DFT results

[r2SCAN] Sc3V3Tl2C2 in P-4m2: N(E) within ~0.2 eV of EF = 0.408 states/eV per atom, spin polarization near the Fermi level = 34.38 %, largest local magnetic moment (spin contribution) = 1.919 μB
[PBE] Ta2MoC3 in P-3m1, #164: N(E) within ~0.2 eV of EF = 0.422 states/eV per atom
[AM05] TiHfCN in R3m: N(E) within ~0.2 eV of EF = 0.297 states/eV per atom, average Fermi velocity = 6.679 10⁵ m/s
[PBEsol] TiGe in P63/mmc, #194: N(E) within ~0.2 eV of EF = 0.281 states/eV per atom
[PBEsol] CoFe2Ni in P4mm: N(E) within ~0.2 eV of EF = 1.047 states/eV per atom, average Fermi velocity = 2.649 10⁵ m/s, spin polarization near the Fermi level = -56.93 %, largest local magnetic moment (spin contribution) = 2.515 μB
[RPBE] B2 iron monoaluminide: N(E) within ~0.2 eV of EF = 1.116 states/eV per atom, spin polarization near the Fermi level = -76.48 %, largest local magnetic moment (spin contribution) = 0.771 μB; vs measured: ordered moment 0 μB (for Fe)
[LDA] Ca2CuO2Br2, free-standing 2D crystal: N(E) within ~0.2 eV of EF = 0.125 states/eV per atom
[rev-vdW-DF2] InAl2BN4 in P3m1: N(E) within ~0.2 eV of EF = 0.141 states/eV per atom
[PBE] TaCrC2 in R-3m: N(E) within ~0.2 eV of EF = 0.506 states/eV per atom, average Fermi velocity = 3.780 10⁵ m/s, spin polarization near the Fermi level = 30.82 %, largest local magnetic moment (spin contribution) = 1.673 μB
[r2SCAN] ZrMoN2 in P-6m2, #187, biaxial ε∥ = +1%, (0001) plane: N(E) within ~0.2 eV of EF = 0.402 states/eV per atom, average Fermi velocity = 4.550 10⁵ m/s, energy relative to the unstrained structure = 4.445 meV/atom, direction-averaged in-plane stress σip (positive for tension) = 5.335 GPa
[LDA] rock-salt TiN in Fm-3m, -1.5% uniaxial strain along [001]: N(E) within ~0.2 eV of EF = 0.385 states/eV per atom, average Fermi velocity = 7.566 10⁵ m/s, energy relative to the unstrained structure = 4.553 meV/atom, uniaxial stress (tension positive) = -10.98 GPa
[PBE] WVS2Te2, free-standing 2D crystal, under an in-plane biaxial strain of -1.5%: N(E) within ~0.2 eV of EF = 0.590 states/eV per atom, spin polarization near the Fermi level = -30.11 %, largest local magnetic moment (spin contribution) = 0.359 μB, energy relative to the unstrained structure = 6.034 meV/atom, average in-plane stress (tensile positive) = -1.877 N/m
[PBE] Li4NiPdAs4 in C2/m, #12: N(E) within ~0.2 eV of EF = 0.192 states/eV per atom
[rSCAN] Ge2SbGaTe5 in P3m1, #156, at a pressure of 2 GPa: N(E) within ~0.2 eV of EF = 0.237 states/eV per atom
[WC] TiCo in P-6m2, #187: N(E) within ~0.2 eV of EF = 1.397 states/eV per atom, average Fermi velocity = 2.181 10⁵ m/s
[optB86b-vdW] MnFePd6 in P4/mmm, #123: N(E) within ~0.2 eV of EF = 0.737 states/eV per atom, spin polarization near the Fermi level = -11.80 %, largest local magnetic moment (spin contribution) = 3.794 μB
[PBE+D3(BJ)] SnSSe in P-3m1: N(E) within ~0.2 eV of EF = 0.439 states/eV per atom
[revPBE] HfZrTiN3 in P3m1, #156, biaxial ε∥ = +1.5%, (0001) plane (remark: doubtful: the k-mesh, or the interpolation on it, may be too coarse): N(E) within ~0.2 eV of EF = 0.350 states/eV per atom
[WC] Ni2Si (dinickel silicide) in P-62m, #189: N(E) within ~0.2 eV of EF = 0.419 states/eV per atom
[LAK] Na4SrCS in P-6m2, #187: N(E) within ~0.2 eV of EF = 0.129 states/eV per atom
[PBEsol] MnFe5 in P-3m1, #164, biaxial ε∥ = +0.75%, (0001) plane: N(E) within ~0.2 eV of EF = 1.071 states/eV per atom, spin polarization near the Fermi level = 45.79 %, largest local magnetic moment (spin contribution) = 2.113 μB, direction-averaged in-plane stress σip (positive for tension) = 3.584 GPa
[LDA] FePd (iron palladium) in R-3m, #166: N(E) within ~0.2 eV of EF = 0.934 states/eV per atom, average Fermi velocity = 3.643 10⁵ m/s, spin polarization near the Fermi level = -68.13 %, largest local magnetic moment (spin contribution) = 2.892 μB; vs measured: FePd (CuAuI type, P4/mmm): ordered moment 2.85 μB (for Fe)
[PBE] Pt3Fe in Pm-3m, on the lattice of Pt3Sn: N(E) within ~0.2 eV of EF = 1.127 states/eV per atom, average Fermi velocity = 2.829 10⁵ m/s, spin polarization near the Fermi level = -38.09 %, polycrystalline shear modulus in the Voigt-Reuss-Hill approximation = 50.98 GPa, E_VRH = 133.6 GPa, C11 = 173.0 GPa
[AM05] HfSi4CGe4 in R3m, at 2.5 GPa: N(E) within ~0.2 eV of EF = 0.441 states/eV per atom